DFT results

rocksalt TiC (Fm-3m), at 3 GPa | MS2 | D(E) averaged from about 0.2 eV below to about 0.2 eV above E_F: 0.130 states/eV per atom
SnMg4Ge (P4/mmm) | PBEsol | bulk elastic modulus: 48 GPa
NiRhAl (P3m1) | r2SCAN | heat of formation: -0.4 eV/atom
Zn5Sr (P6/mmm) | r2SCAN | V/N: 18 A^3/atom [measured: Zn5Sr (Pnma): volume 19.59 Å³/atom (diffraction)]